Computed values

Bi2RuFeO6 (C2/m), at 4.5 GPa | LAK | magnetic moment: 0.60 μB per atom
orthorhombic MnNBr (Cmmm), at 6 GPa | DFT-PBE | magnetic moment: 0.89 μB per atom
orthorhombic RbGaCrO₄ (Imm2) | DFT-r2SCAN | magnetic moment: 0.28 μB per atom
trigonal ordered MnSe₀.₅Te₀.₅ (P3m1), on the lattice of Zn2SeTe | DFT-PBE | magnetic moment: 2.43 μB per atom
CrMn5GaGe (Amm2), +3.6% shear strain between [001] and [010] | DFT-PBEsol (remark: doubtful) | magnetic moment: 0.78 μB per atom
tetragonal Fe₄CoPt₃ (I4/mmm), +2.4% biaxial strain in the (001) plane, other dimensions held | DFT-r2SCAN | magnetic moment: 1.95 μB per atom
monoclinic Mg₇IrCo₄ (Cm) | DFT-PBE | magnetic moment: 0.00 μB per atom
bcc Fe (Im3̄m) | DFT-PBE | magnetic moment: 2.20 μB per atom; vs experiment: saturation moment per atom 2.2 μB (bcc)
VTe2, sheet, +2.25% uniaxial strain in its plane, at right angles to a shortest lattice vector, other dimensions held | DFT (LDA) | magnetic moment: 0.22 μB per atom
orthorhombic LaV₂PbO₆ (Cmmm) | PBE+U | magnetic moment: 0.00 μB per atom
L10 MnGa (P4/mmm), +1% biaxial strain in the (001) plane | LAK | magnetic moment: 1.51 μB per atom
cubic NaMnF₃ (Pm3̄m) | TPSS | magnetic moment: 0.00 μB per atom
tetragonal MnCuZnAl (P4mm), at 8 GPa | DFT (LDA) | magnetic moment: 0.54 μB per atom
CoPd2NiAl4 (I4mm) | optB88-vdW | magnetic moment: 0.05 μB per atom
YCo4Ga8 (I4/mmm) | DFT-PBE | magnetic moment: 0.00 μB per atom
tetragonal NbNi₉Zn₂ (P4/mmm) | DFT-PBEsol | magnetic moment: 0.16 μB per atom
Sr2HfRuO6 (I4/m), +2% biaxial strain in the (100) plane, other dimensions held | DFT-PBEsol | magnetic moment: 0.20 μB per atom
orthorhombic Cr₃SiO₈ (Pmmm) | DFT-PBE | magnetic moment: 0.50 μB per atom
Ba2Cu2CrO5 (Immm) | DFT-r2SCAN | magnetic moment: 0.00 μB per atom
VBr₃, ultrathin sheet, +0.5% biaxial strain in its plane | PBE+U | magnetic moment: 0.50 μB per atom
tetragonal FePt₃ (P4/mmm) | LAK | magnetic moment: 0.00 μB per atom; vs experiment: FePt3 (disordered fcc, Fm-3m): saturation moment per atom 1 μB (disordered by cold working, low temperature)
rhombohedral PdCoNi₆ (R3̄m), at 5 GPa | vdW-DF-C09 | magnetic moment: 0.67 μB per atom
cubic HgCo₅O₈ (F4̄3m) | DFT-r2SCAN | magnetic moment: 0.21 μB per atom
tetragonal Fe₆Co₆PtNi (P4mm), -0.5% biaxial strain in the (100) plane | DFT-PBE | magnetic moment: 2.00 μB per atom